| Compound | Space group | Case | Functional | Remark | Result | experiment |
|---|---|---|---|---|---|---|
| BaSrLa2Au8 | Immm | - | rVV10 | doubtful: it includes the strain energy of another functional's geometry | formation energy -0.81 eV/atom | - |
| Ta5Zn | P-62m | - | PBEsol | - | formation energy 0.24 eV/atom | - |
| L12 TiRh₃ | - | uniaxial [001] strain of -1.5% | PBEsol | without LO-TO splitting | highest zone-center phonon frequency 229 cm-1 | - |
| AlZr3 | P-6m2 | - | HSE06 | - | volume 22.1 Å³/atom | AlZr3 (Pm-3m): volume = 21.18 Å³/atom (diffraction) |
| Y₄Au₃Cd | P4/mmm | - | PBEsol | - | density of states within about 0.2 eV of the Fermi level 0.694 states/eV per atom; shear modulus (Hill average) 32.80 GPa; Young's modulus (Hill average) 87.08 GPa; elastic constant C11 122.3 GPa; elastic constant C12 68.52 GPa; elastic constant C13 66.84 GPa | - |
| KRb₃Tl₄S₄ | P3m1 | - | r²SCAN | - | hole mass (harmonic mean over directions) 1.206 m_e; highest zone-centre vibration of the computed cell 218.9 cm⁻¹; energy of mixing from RbTlS and KTlS in the P3m1 structure 0.533 meV/atom | - |
| Li₂PtO₃ | C2/m | at 10 gigapascals | r²SCAN | without LO-TO splitting | highest zone-center phonon frequency 641 cm-1 | - |
| Mg₂GeO₄ | Imma | at 8 gigapascals | r²SCAN | without LO-TO splitting | highest zone-center phonon frequency 839 cm-1 | Mg2GeO4 (Fd-3m) at ambient pressure: highest zone-centre phonon = 777 cm⁻¹ (powder, Raman) |